Simulation summary

Task: estimate the PBEsol+D3(BJ) result for orthorhombic NaAgTe (space group Cmme) (remark: doubtful: it relaxed to a cell whose proportions differ from the given one's by over 8%).
Answer: V/N 27.7 Å³ per atom

Task: estimate the HSE06 hybrid DFT result for AlB2-type yttrium diboride.
Answer: V/N 12.0 Å³ per atom
Measurements on it find a volume of 11.98 Å³/atom (diffraction).

Task: estimate the r2SCAN meta-GGA result for rhombohedral Sr2Au3Sn (space group R-3m).
Answer: V/N 24.1 Å³ per atom

Task: estimate the DFT (PBEsol) result for tetragonal Fr4Na4Te3Se (space group I4mm) (under uniaxial strain of +3% in the [110] direction).
Answer: V/N 39.1 Å³ per atom

Task: estimate the r²SCAN+D4 result for cubic Be4Se3O (space group P-43m).
Answer: V/N 14.0 Å³ per atom

Q: What does HISS+SOC give for tetragonal TaPd2Al (space group P4/mmm) (+1% biaxial strain parallel to (001))?
A: The V/N is 15.1 Å³ per atom.

Q: What does DFT (PBEsol) give for rock salt zinc monoxide (under uniaxial strain of +0.75% in the [001] direction)?
A: The V/N is 9.7 Å³ per atom.
As measured, unstrained ZnO (P63mc) has a volume of 11.80 Å³/atom (diffraction).

Task: estimate the DFT (PBEsol) result for TiGeO4 (space group C2221).
Answer: V/N 20.5 Å³ per atom

Task: estimate the DFT-LDA result for cubic IrPS (space group P2_13).
Answer: V/N 14.8 Å³ per atom

Q: What does rVV10 give for 3R-niobium(IV) sulfide (space group R3m) (-0.5% biaxial strain parallel to (0001))?
A: The V/N is 19.9 Å³ per atom.

Task: estimate the PET-OMat-S (machine-learned potential) result for orthorhombic Pt2IrGe (space group Fmmm).
Answer: V/N 15.3 Å³ per atom

Task: estimate the PET-OMAD-S (machine-learned potential) result for rhombohedral ordered Mg0.25Cd0.75S (space group R3m) (-4.5% biaxial strain parallel to (10-10)).
Answer: V/N 23.2 Å³ per atom